Calculated properties

Crystal	Symmetry	System	observed	Method	Remark	Calculated band gap E$_{g}$ [eV]
TiTa$_{4}$Mo	C2/m, #12	-1.5% uniaxial deformation along [100]	-	GAM	-	0.00
CrFeCoGa	F$\bar{4}$3m, #216	same cell size and shape as CrFeCoSi	-	PBEsol+DMFT	-	0.00
Mg2Zn2STe2Se	Pm	-	-	PBEsol+D3(BJ)	-	1.25
AgCoZnGa	F$\bar{4}$3m, #216	same cell size and shape as IrCoZnGa	-	MS-PBEl	-	0.00
K$_{4}$GaBr$_{5}$	I4, #79	(001) biaxial strain, ε = +3%	-	WC	-	3.37
YAl2	P6/mmm	-1% biaxial strain in the (0001) plane	unstrained YAl2 (Fd-3m): band gap 0 eV (a metal, no gap)	MS-B86bl	-	0.00
AgPbSeF	P4/nmm	-1.5% biaxial strain in the (001) plane	-	PBEsol	-	1.18
W$_{2}$MoPt	Pmmm, #47	-	-	PBEsol	-	0.00
AuPt$_{2}$	P$\bar{3}$m1, #164	same cell size and shape as IrPt$_{2}$	-	HSE06	-	0.00
Ni$_{8}$Sn	I4/mmm, #139	-	-	HSE03	doubtful: it relaxed to a cell whose proportions differ from the given one's by over 8%	0.00
Nb4Rh4BiSb3	P-43m	-	-	PBEsol+DMFT	-	0.00
B$_{4}$N$_{2}$PAs	R3m, #160	+0.8% uniaxial deformation along [11$\bar{2}$0]	-	LDA	doubtful: the gap is so narrow that the bands may be crossed or inverted	0.04
V$_{3}$Cu	Cmmm, #65	-	-	rSCAN	-	0.00
Pt	Fm-3m	-0.5% biaxial strain in the (110) plane	unstrained Pt (Fm-3m): band gap 0 eV (a metal, no gap)	WC	-	0.00
RuPt$_{2}$Ag	P4/mmm, #123	-	-	HISS	-	0.00
KRbH$_{2}$F$_{4}$	I422, #97	at 2 GPa	-	PBE0	-	10.07
titania (TiO$_{2}$)	I$\bar{4}$, #82	same cell size and shape as GeO$_{2}$	unstrained TiO2 (anatase, I41/amd): band gap 3.2 eV	DD-PBE0	-	6.90
Rh$_{3}$Sn	Fmmm, #69	-	-	WC	-	0.00
Pt$_{2}$CdZn	Pmmm, #47	same cell size and shape as Pt$_{2}$AgZn	-	PBEsol	-	0.00
Al2AsBi	I-42d	-	-	HSE06	-	1.35
HfZrNbTe$_{6}$	P3m1, #156	(0001) biaxial strain, ε = -1.6%	-	r2SCAN+SOC	-	0.00
BaAgIBr$_{2}$	C2/m, #12	-	-	HSE06	-	3.80
Mg$_{2}$Cl$_{3}$Br	Pmm2, #25	-	-	GLLB-SC	-	7.59
BeZnGe$_{2}$As$_{4}$	I$\bar{4}$2m, #121	same cell size and shape as BeZnSn$_{2}$As$_{4}$	-	HSE06	-	0.18